First-principles data

| Formula | Symmetry | System | Theory | Remark | Result | expt. |
|---|---|---|---|---|---|---|
| orthorhombic MgZnSSe | No. 25 | Br replacing Se (Br_Se), 1 in every 8 substituted | DFT-PBE | - | unit-cell parameter a 4.063 Å; unit-cell parameter b 4.081 Å; c lattice constant 5.758 Å; average distance from the impurity site to the 4 nearest atoms 2.786 Å; per-atom volume change ΔV/V_0 2.207 % | - |
| Ta3Nb5N8 | Pm | Zr substituting for Nb (site 1 of 5), 1 in 10 | PET-OMat-S (machine-learned potential) | - | energy of substitution -1.4 eV | - |
| trigonal MgZn3S2Se2 | No. 156 | Cd replacing Zn (Cd_Zn) (next to 4 Se), 1 in every 12 substituted | DFT-PBEsol | - | energy of substitution 0.4 eV | - |
| monoclinic Hf3SnSe2S6 | No. 12 | freestanding sheet, 1L nanosheet | r²SCAN+D3(BJ) | - | theoretical lowest direct band-gap energy E_dir 0.330 eV | - |
| rhombohedral Sb3As | No. 166 | - | WC | doubtful: it includes the strain energy of another functional's geometry | enthalpy of mixing ΔH_mix with respect to pure R-3m antimony and R-3m arsenic 26.75 meV per atom | - |
| (11-20) trigonal CSi7 surface | No. 156 | film 3.6 angstroms in thickness | DFT-PBEsol | - | ionization energy 5.2 eV | - |
| rhombohedral CdHgS2 | No. 160 | - | LAK | - | theoretical widest gap in the density of states around E_F 0.775 eV; theoretical HOMO-LUMO gap 0.775 eV | - |
| (110) CsCl-type RuAl surface | - | film 4.2 angstroms in thickness | DFT-PBE | doubtful: it includes the strain energy of another functional's geometry | surface energy γ 2.3 J/m2 | - |
| monoclinic Sc5InN6 | No. 10 | neutral antisite In on the Sc sublattice (In_Sc) (site 2 of 3), 24-atom simulation cell | PBEsol0 | - | theoretical widest gap in the density of states around E_F 2.751 eV; theoretical HOMO-LUMO gap 2.751 eV | - |
| trigonal Bi3Te2Se | No. 156 | S replacing Se (S_Se) (3-fold site), with 25% sulfur | r²SCAN+D4 | - | theoretical widest gap in the density of states around E_F 0.261 eV; theoretical HOMO-LUMO gap 0.261 eV | - |
| (001) diamond cubic Si surface | No. 227 | d_slab = 6.8 Å, hydrogen termination | DFT-PBEsol | - | centre-to-centre vertical distance between the film's highest and lowest atoms other than hydrogen 5.375 Å; minimum interatomic distance excluding H atoms 2.338 Å | - |
| orthorhombic Hf2NbCN2 | No. 25 | - | DFT-PBEsol | - | average DOS within approximately ±0.4 eV of the Fermi level 0.295 states/eV per atom | - |
| monoclinic HfZrO4 | No. 14 | - | PET-OMat-S (machine-learned potential) | - | volume 13 Å³ per atom | - |
| monoclinic Cu3Al2InO6 | No. 12 | - | PBE+D3 | doubtful | directional harmonic mean hole mass ⟨1/m_h*⟩⁻¹ 1.208 m_0 | - |
| BiSbN2F2 | C2/c | sheet, 2 layers | PET-MAD-S 1.6+D3(BJ) (machine-learned potential) | - | energy of cleavage 0.5 J/m2 | - |
| tetragonal SnPb3Ge4 | No. 121 | - | DFT-r2SCAN | - | volume 31 Å³ per atom | - |
| (10-10) rhombohedral WTeO6 surface | No. 148 | film 5.9 angstroms in thickness | DFT-PBE | - | ionization energy 8.3 eV | - |
| orthorhombic CrI2 | - | freestanding sheet, 4 monolayers | DFT-HSE06 | - | magnetic moment per atom 1.3 μ_B/atom | - |
| tetragonal Sr2ZrRuO6 | No. 87 | - | DFT-PBEsol | - | volume 13 Å³ per atom | - |
| (100) tetragonal Cd2ZnS2Se surface | No. 119 | film 8.1 angstroms in thickness | TPSS | doubtful: it includes the strain energy of another functional's geometry | surface energy γ 0.3 J/m2 | - |
| Al4Ga2Se3S3 | - | freestanding sheet | PET-OMat-S (machine-learned potential) | doubtful: the cell and its end members may not have kept one structure | ΔE_mix vs. isostructural 2D Al2SeS and 2D Ga2SeS -14.09 meV per atom | - |
| orthorhombic Sn3GeO8 | No. 47 | Bi replacing Sn (Bi_Sn) (site 2 of 3), 1 in every 6 substituted | DFT-r2SCAN | - | unit-cell parameter a 3.178 Å; unit-cell parameter b 6.664 Å; c lattice constant 6.728 Å; average distance from the impurity site to the 6 nearest atoms 2.163 Å; per-atom volume change ΔV/V_0 3.511 % | - |
| rhombohedral InSbSe3 | No. 160 | freestanding sheet, 1L nanosheet | rVV10 | doubtful | electron affinity (EA) 5.3 eV | - |
| Cd2SSe | R3m | (11-20) surface, 4.2 Å film | DFT-PBE | - | theoretical energy gap 2.0 eV | - |
| β-InSe | - | freestanding sheet, 1L nanosheet | r²SCAN+D3(BJ) | doubtful: it includes the strain energy of another functional's geometry | formation energy -0.6 eV per atom | - |
| (100) orthorhombic YAlO3 surface | No. 62 | film 5.3 angstroms in thickness | revPBE | - | ionization energy 5.6 eV | - |
| TaW | - | (100) film, about 10 Å thick, with Mo for the outermost Ta | DFT-PBEsol | - | work function φ 4.1 eV | - |
| monoclinic CaCdBi4O12 | No. 6 | neutral O vacancy (V_O) (site 6 of 8), 36-atom simulation cell | WC | - | theoretical widest gap in the density of states around E_F 0.419 eV; theoretical HOMO-LUMO gap 0.419 eV | - |
| monoclinic Ge3Si3N8 | No. 6 | neutral Si vacancy (V_Si) (site 1 of 3), 28-atom simulation cell | DFT-HSE06 | - | theoretical widest gap in the density of states around E_F 1.679 eV; theoretical HOMO-LUMO gap 1.111 eV; net μ_spin per cell 4 Bohr magnetons; largest local spin magnetic moment μ_spin 0.627 Bohr magnetons | - |
| (100) tetragonal PdF4 surface | No. 109 | film 9.9 angstroms in thickness | DFT-PBE | - | surface energy γ 0.6 J/m2 | - |
| rock-salt CsF | Fm-3m | (110) surface, 10.5 Å film | HSE06@PBE | - | theoretical energy gap 6.1 eV | bulk CsF (Fm-3m): band gap = 9.9 eV |
| Pt3Au2Ag | Amm2 | (010) surface, 4.2 Å film | PET-OMAD-S (machine-learned potential) | - | surface energy γ 1.7 J/m2 | - |